First-principles data

At the r²SCAN level, a gallium atom occupying a germanium lattice site in Ge2HfTa2 (P4/mbm, #127) (1 in 12) shows a substitution energy of -0.1 eV.
At the MACE-MPA-0 (machine-learned potential) level, a neutral silicon monovacancy in Ge3Si (R-3, #148) (64-atom cell, Si-rich) shows a formation energy of 1.4 eV.
At the HSE06 level, the (100) IrNiSb2Sr surface (P4/nmm, #129) (11.4 Å film) shows a density of states within about 0.2 eV of the Fermi level of 0.499 states/eV per atom.
At the r²SCAN+rVV10 level, a tungsten atom occupying a chromium lattice site in As2CaCrNi (I-4m2, #119) (1 in 5) (remark: doubtful) shows a density of states within about 0.4 eV of the Fermi level of 0.384 states/eV per atom, a spin polarisation near the Fermi level of 64.93 %, a net spin moment of the cell of 10 μB and a largest spin moment on one atom of 2.916 μB.
At the r²SCAN level, the (100) Mo3Ti2 surface (C2/m, #12) (6.3 Å film) shows a calculated band gap of 0.0 eV.
In experiments on MoTe2 (P21/m), the band gap is 0.01 eV (film, 1 layer, Arrhenius fit of resistance near charge neutrality). At the HSE06+D3(BJ) level, an ultrathin sheet of beta-MoTe2 (1 layer) shows a calculated band gap of 0.0 eV.
According to GGA-PBEsol, Ti4NbC4 (I4/m) has a density of states within about 0.4 eV of the Fermi level of 0.378 states/eV per atom.
When MoO3 (Pnma) is measured, the formation enthalpy is -745.3 kJ/mol (298 K, Kubaschewski thermochemical tables). According to GGA-PBEsol, MoO3 (Cc) has a formation energy of -2.0 eV/atom.
At the r²SCAN+D3(BJ)-ATM level, an iridium atom occupying a niobium lattice site in KNbO3 (Amm2, #38) (1 in 6) (remark: doubtful: it includes the strain energy of another functional's geometry) shows a substitution energy of 8.2 eV.
According to r²SCAN, the (101) B2BaRh2 surface (I4/mmm, #139) (7.3 Å film) has a work function of 3.9 eV.
At the HLE17 level, an antimony atom occupying a tellurium lattice site (4-fold site) in AlCsTe2 (C2, #5) (1 in 16) (remark: doubtful) shows a calculated widest gap near the Fermi level of 1.316 eV.
According to HSEsol, an ultrathin sheet of SSe3Zr2 (Pmn21, #31) (2 layers) has a calculated smallest direct gap of 1.180 eV.
According to HSE06, the (010) surface of Ga4AlAsSb4 (Cm) (8.5 Å film) has an ionization potential of 5.1 eV.
At the LDA level, a lead atom occupying an iridium lattice site in Al2CuIr (Cmme, #67) (25% Pb) shows a density of states within about 0.4 eV of the Fermi level of 0.308 states/eV per atom.
According to GGA-PBEsol, Au substituting for Zn in BaLa2ZnO5 (I4/mcm) (1 in 4) has a net spin moment of the cell of 1 μB and a largest spin moment on one atom of 0.227 μB.
At the HSE06 level, the (10-10) Al3NbRu6Ti2 surface (P-3m1, #164) (7.4 Å film) shows a density of states within about 0.2 eV of the Fermi level of 0.389 states/eV per atom.
According to HSE12, the (010) surface of Fe2Pt2PdNi (Cm) (5.7 Å film) has a magnetic moment of 1.5 μB/atom.
At the HSE06 level, a lanthanum atom occupying a hafnium lattice site in Hf3NZn3 (Fd-3m, #227) (1 in 12) shows a density of states within about 0.4 eV of the Fermi level of 0.476 states/eV per atom.
At the LDA level, an aluminum atom occupying a hafnium lattice site in HfS3 (P21/m, #11) (1 in 8) shows a net spin moment of the cell of 0.961 μB and a largest spin moment on one atom of 0.115 μB.
According to HISS, the (110) Fe4GaZn surface (C2/m, #12) (3.5 Å film) has a calculated band gap of 0.0 eV.
According to GGA-PBEsol, Al2Au2U (Cmme, #67) (remark: not the ground state) has a formation energy of -0.3 eV/atom.
According to GGA-PBEsol, a neutral rhodium monovacancy in C15 PuRh2 (24-atom cell, Pu-rich) has a formation energy of 1.2 eV.
According to r²SCAN+SOC, a scandium atom occupying a tantalum lattice site (site 2 of 3) in Al2C4Ta5Ti (P-3m1, #164) (1 in 20) (remark: doubtful: it includes the strain energy of another functional's geometry) has a substitution energy of -0.2 eV.
At the HLE16 level, a neutral strontium interstitial in O6SrTa2 (P4/mmm, #123) (36-atom cell) (remark: doubtful) shows a net spin moment of the cell of 0.355 μB and a largest spin moment on one atom of 0.048 μB.
According to r²SCAN, a tin atom occupying an arsenic lattice site in a sheet of AsMnS4 (1 in 6) has a work function of 5.8 eV.
According to r²SCAN, the (110) La2O surface (P4/mmm, #123) (7.7 Å film) has a work function of 2.4 eV.
According to MACE-MPA-0 (machine-learned potential), Ag7Cu2 (P-31m, #162) has a volume of 17 Å³/atom.
At the HSE06 level, AuInSSe (Cm) shows a calculated band gap of 0.0 eV.
At the LDA level, a tin atom occupying an arsenic lattice site in AsAuLa (P63/mmc, #194) (1 in 8) (remark: doubtful: it includes the strain energy of another functional's geometry) shows a substitution energy of 0.6 eV.
At the GGA-PBEsol level, F6MnPt (R-3, #148) (remark: not the ground state) shows a magnetic moment of 0.6 μB/atom.
At the r²SCAN level, AgCu2Ni (I4/mmm, #139) shows a formation energy of 0.2 eV/atom.
According to PBEsol+D3(BJ), an ultrathin sheet of Ga6SeTe5 (Cm, #8) (1 layer) (remark: doubtful) has an ionization potential of 4.9 eV.